Calculated properties

Compound & Space group & System & experiment & Method & Remark & Result \\
\hline
ilmenite-type LiNbO₃ & - & Pb dopant on a Li site, 1 of 8 replaced & - & DFT (LDA) & doubtful: it includes the strain energy of another functional's geometry & substitutional energy 4.29 eV \\
B20 PtAl & P213 & (001) surface, 7.4 Å film & - & DFT-PBE & - & work function φ 4.55 eV \\
LiCuClBr (112̄0) & P3m1, no. 156 & thickness t = 3.9 Å & - & r2SCAN+D3(BJ) & - & ionisation energy 5.19 eV \\
BiScAl₂O₆ & R3, no. 146 & neutral Li interstitial defect, 40 atoms/cell & - & DFT-PBEsol & doubtful & net magnetic moment of the simulation cell (spin only) 0.358 μ_B; largest single-site spin moment (m_max) 0.023 μ_B \\
chlorargyrite (AgCl) & - & - & volume = 21.33 Å³/atom (diffraction) & DFT-PBEsol & - & mean atomic volume 20.2 Å³ per atom \\
YScInN₃ (1 1 0) & I4mm, no. 107 & thickness t = 4.7 Å & - & DFT-r2SCAN & - & ionisation energy 3.63 eV \\
TaNbC & - & slab model of the (112̄0) surface, ~9 Å thick & - & DFT-PBEsol & - & near-Fermi-level density of states (DOS, window half-width ≈ 0.2 eV) 0.589 states/eV per atom \\
GeSiO₄ (0 0 1) & C2, no. 5 & thickness t = 19.0 Å & - & DFT-PBEsol & - & mean distance to the closest neighbouring atom 1.666 Å; z_max − z_min of the slab's atomic positions 19.28 Å; shortest interatomic distance 1.629 Å \\
Nb3Se2S4 & P1 & - & - & rev-vdW-DF2 & - & NbSe₂–NbS₂ mixing energy (R3m endmembers as reference) -1.772 meV atom⁻¹ \\
HfTa₂Mo₂C₅ (1 1 0) & C2/m, no. 12 & thickness t = 11.9 Å & - & DFT-PBE & - & surface energy 2.83 J/m^2 \\
WHf₂VO₈ & C222, no. 21 & - & - & DFT-PBEsol & - & formation energy from the elements -2.84 eV per atom \\
HfWTe₈ & P422, no. 89 & - & - & DFT-PBE & - & bulk modulus K 33 GPa \\
ScInGaN3 & Cm & - & - & DFT-PBEsol & - & direction-averaged hole mass mh (harmonic mean) 0.912 mₑ \\
HfMoN₂ & P6̄m2, no. 187 & neutral vacant N site (next to 3 Hf and 2 Mo), pure-element reservoirs, 32-atom supercell & - & DFT-r2SCAN & - & energy of formation 2.09 eV \\
MgHg₂Te₃ (1 0 0) & I4̄m2, no. 119 & thickness t = 6.9 Å & - & WC & doubtful: it includes the strain energy of another functional's geometry & surface energy 0.29 J/m^2 \\
ScInAlN₃ (0 1 0) & Imm2, no. 44 & thickness t = 8.9 Å & - & LAK & - & EA 2.40 eV \\
Rb₂PdAgF₆ (1 0 0) & I4/mmm, no. 139 & thickness t = 6.1 Å & - & DFT-PBEsol & - & work function φ 5.43 eV \\
Ge2Sb2SeTe4 & Cm & - & - & PET-OMat-S (machine-learned potential) & - & mean atomic volume 31.6 Å³ per atom \\
1T-TaS₂ & - & - & - & WC & - & near-Fermi-level density of states (DOS, window half-width ≈ 0.4 eV) 0.460 states/eV per atom \\
MgZnSe₂ & R3m, no. 160 & Ag dopant on a Zn site, 1 of 7 replaced & - & DFT-PBEsol & doubtful: it includes the strain energy of another functional's geometry & substitutional energy 2.02 eV \\
Co3Sn2S2 & R-3m & - & saturation moment per atom = 0.13 μB (shandite) & DFT-r2SCAN & - & magnetization M 0.14 μB/atom \\
HfZrO₄ (1 0 0) & P2₁, no. 4 & thickness t = 15.1 Å & - & SevenNet-0+D3(BJ) (machine-learned potential) & - & surface energy 1.80 J/m^2 \\
PtPdTe₂Se₂ & Pm, no. 6 & - & - & optB88-vdW & - & formation energy from the elements -0.29 eV per atom \\
Ga5P4Sb & Imm2 & (100) surface, 8.0 Å film & - & DFT-PBEsol & - & EA 4.08 eV \\
WMo₂ & Fmmm, no. 69 & - & - & PW91 & - & formation energy from the elements 0.00 eV per atom \\
Y2Sc3N5 & C2/m & neutral Sc interstitial, 30-atom cell, from the pure elements & - & DFT-PBE & doubtful: it includes the strain energy of another functional's geometry & energy of formation 6.08 eV \\
AgAlTe2 & I-42d & - & a = 6.29, c = 11.83 Å (experiment) & DFT-r2SCAN & - & lattice parameter along the a axis 6.370 Å; lattice parameter c 12.10 Å \\
SrSiN₂ (0 1 0) & P2₁/c, no. 14 & thickness t = 10.9 Å & bulk SrSiN2 (P21/c): optical gap = 4.2 eV (roughly, at an unstated temperature) & DFT-PBE & - & theoretical minimum direct energy gap 2.163 eV \\
Ca₃LaSn₂ & P3̄m1, no. 164 & - & - & DFT-r2SCAN & - & theoretical band-gap energy 0.00 eV \\
NiPS & P2₁3, no. 198 & Se dopant on a S site, 1 of 8 replaced & - & DFT-PBE & - & lattice parameter along the a axis 5.575 Å; doped-site bond distance d_avg, averaged over the 4 nearest neighbours 2.380 Å; ΔV_atom/V_atom 1.286 % \\
CoNiSi₂ & P2₁, no. 4 & - & - & DFT-PBEsol & - & formation energy from the elements -0.64 eV per atom \\
Ga₃AlN₄ (112̄0) & P3m1, no. 156 & thickness t = 6.3 Å & Al0.25Ga0.75N (alloy): optical gap = 4.2 eV (film, nanostructure, 10 K, approximate absorption edge, waveguide layer in GaN quantum dot heterostructure, photoluminescence excitation) & AM05 & - & theoretical band-gap energy 2.16 eV \\